Calculated properties

PET-OMat-S (machine-learned potential) gives rhombohedral RbK2YI6 (space group No. 148) a volume of 51.6 Å³ per atom.
GFN1-xTB (tight binding) predicts that tetragonal Ga6P2As3Sb (space group No. 115) has a volume of 24.3 Å³ per atom.
rVV10 gives CdI2-type PdTe2 a volume of 26.2 Å³ per atom. As measured, it has a volume of 23.90 Å³/atom (113 K, diffraction).
DFT (r2SCAN) predicts that tetragonal CuAgSn (space group No. 129) has a volume of 19.6 Å³ per atom.
PET-MAD-S 1.6 (machine-learned potential) gives Pb3SiGe4 (space group Amm2) a volume of 29.2 Å³ per atom.
rMS-RPBEl gives trigonal Na2HfF6 (space group No. 162) a volume of 15.0 Å³ per atom.
PET-MAD-S 1.6 (machine-learned potential) predicts that rhombohedral Fr4ZnAsP (space group No. 160) has a volume of 45.1 Å³ per atom.
DFT (PBEsol) predicts that tetragonal RhPdZnAl (space group No. 99) (uniaxial strain ε = +1.5% along [110]) has a volume of 13.5 Å³ per atom.
r²SCAN+rVV10 gives triclinic CoSnCl5F (space group No. 1) (P = 1 GPa) a volume of 20.4 Å³ per atom.
HISS predicts that Al3Ga2Sb2As3 (space group Cm) (-0.5% biaxial strain in the (001) plane) has a volume of 24.7 Å³ per atom.
DFT (r2SCAN) gives orthorhombic ordered W0.25Mo0.75 (space group No. 65) a volume of 15.7 Å³ per atom.
MACE-MPA-0 (machine-learned potential) predicts that orthorhombic KNbO3 (space group No. 38) (ε_biax = -1.2% in the (001) plane) has a volume of 13.5 Å³ per atom. When unstrained KNbO3 (Amm2) is measured, the volume is 12.94 Å³/atom (diffraction).
HISS predicts that tetragonal InGaSbP (space group No. 129) has a volume of 22.6 Å³ per atom.
DFT (PBEsol) gives tetragonal Li3NbO4 (space group No. 121) a volume of 11.3 Å³ per atom. In experiments on Li3NbO4 (C2/m), the volume is 9.48 Å³/atom (300 K, diffraction).
hybrid DFT (HSE06) predicts that orthorhombic CaFe2O3 (space group No. 71) has a volume of 11.3 Å³ per atom.
DFT (PBEsol) gives half-Heusler TiIrSb (space group No. 216) a volume of 19.0 Å³ per atom.
DFT (r2SCAN) gives SrCd2Br5Cl (space group Cm) a volume of 32.6 Å³ per atom.
PET-MAD-S 1.6 (machine-learned potential) gives PtRhB2 (space group I-4m2) (at 1.5 GPa) a volume of 13.2 Å³ per atom.
HSE06+D3(BJ) gives triclinic Ge4AsP3Se4 (space group No. 1) a volume of 22.2 Å³ per atom.
r²SCAN+rVV10 gives awaruite (Ni3Fe) (uniaxial strain ε = -3% along [110]) a volume of 10.6 Å³ per atom. In the lab, unstrained Ni3Fe (Pm-3m) shows a volume of 11.14 Å³/atom (diffraction).
DFT (PBEsol) gives tetragonal Zr3Cu2 (space group No. 139) a volume of 17.9 Å³ per atom.
DFT-LDA gives trigonal CaAu2AgZn2 (space group No. 164) a volume of 17.6 Å³ per atom.
PET-OMat-S (machine-learned potential) predicts that rhombohedral Na2TaBiO6 (space group No. 146) (ε_biax = -0.8% in the (0001) plane) has a volume of 12.8 Å³ per atom.
PET-OMAD-S (machine-learned potential) predicts that B12AsP (space group R3m) has a volume of 8.9 Å³ per atom.
HSEsol gives rhombohedral Al3B2P3As2 (space group No. 160) (ε_biax = +0.75% in the (0001) plane) a volume of 17.6 Å³ per atom.
optPBE-vdW gives TiRhPdAg (space group Pmmm) a volume of 15.5 Å³ per atom.
WC predicts that hexagonal Zr3IrCuNiAl3 (space group No. 174) has a volume of 16.3 Å³ per atom.
SevenNet-l3i5 (machine-learned potential) gives orthorhombic InAg2Sb (space group No. 47) a volume of 23.3 Å³ per atom.
MACE-MPA-0 (machine-learned potential) gives TiNbC2 (space group Pmm2) a volume of 11.3 Å³ per atom.
hybrid DFT (HSE06) gives trigonal TiWC (space group No. 157) a volume of 12.3 Å³ per atom.
MACE-MPA-0 (machine-learned potential) gives Ti4RhIn (space group P4/mmm) a volume of 17.1 Å³ per atom.
r²SCAN+D3(BJ) predicts that monoclinic C2F4 (space group No. 14) (P = 1 GPa) has a volume of 11.3 Å³ per atom.